Calculated properties

At the PET-OMat-S (machine-learned potential) level, CuAu-ordered Ga₂SbAs (space group P4̄m2) (+0.5% biaxial strain in the (001) plane) shows a volume of 27.0 Å³/atom.
According to PET-OMat-S (machine-learned potential), Ni3Pb2S2 (space group R-3m) (-1% biaxial strain in the (0001) plane) has a volume of 18.0 Å³/atom. As measured, unstrained Ni3Pb2S2 (R-3m) has a volume of 17.51 Å³/atom (diffraction).
According to LDA, GeAl (space group Cmmm) has a volume of 17.0 Å³/atom.
According to PBEsol, MoN (space group P63/mmc) has a volume of 9.8 Å³/atom. In experiments on MoN (P63mc), the volume is 10.01 Å³/atom (diffraction).
According to PET-OMat-S (machine-learned potential), Au3Sb4Sn2 (space group P-3m1) has a volume of 26.7 Å³/atom.
At the r²SCAN level, Ba₂SrTi₃O₉ (space group Cmmm) (-1% biaxial strain in the (001) plane) shows a volume of 12.4 Å³/atom.
According to GFN1-xTB (tight binding), rock-salt vanadium monocarbide has a volume of 8.8 Å³/atom. Experimentally, VC (Fm-3m) has a volume of 9.14 Å³/atom (diffraction).
According to PET-MAD-S 1.6 (machine-learned potential), HgTe (space group P3221) has a volume of 33.3 Å³/atom. Experimentally, HgTe (F-43m) has a volume of 33.50 Å³/atom (diffraction).